Computed values

RuPbGeTaO6 (space group No. 216)
functional: PET-OMat-S (machine-learned potential)
lowest optical-branch frequency at the BZ center (negative for an imaginary mode): -169.6 cm-1

HfSiC2 (space group P63mc), +1.6% biaxial strain in the (0001) plane, other dimensions held
functional: PBE
average electron effective mass: 0.34 m_0

Mg2ZrSiO6 (space group No. 146)
functional: MACE-MPA-0 (machine-learned potential)
volume per atom: 10.3 A^3/atom

Zr3Ge3N8 (space group No. 166)
functional: PBE
volume per atom: 12.2 A^3/atom

t-zirconia
functional: PBE
remark: without LO-TO splitting
top zone-centre optical mode: 621 cm-1
expt.: highest zone-centre phonon 648 cm⁻¹ (tetragonal, powder, Raman spectroscopy)

MgZn3O4 (space group No. 156), -3.6% biaxial strain in the (11-20) plane
functional: PBEsol
out-of-plane strain ε⊥ for the (11-20) orientation: 4.362 %

L12 Pt3In
functional: revPBE
DOS within ~0.2 eV of EF: 0.792 states/eV per atom
avg. Fermi velocity vF: 3.808 10⁵ m/s

Ge2SiC (space group No. 25), +1% uniaxial strain along [010]
functional: PET-MAD-S 1.6 (machine-learned potential)
remark: doubtful: it relaxed to a cell whose proportions differ from the given one's by over 8%
energy difference ΔE with respect to the unstrained lattice: 0.837 meV atom⁻¹
axial stress under uniaxial loading (tensile positive): 1.548 GPa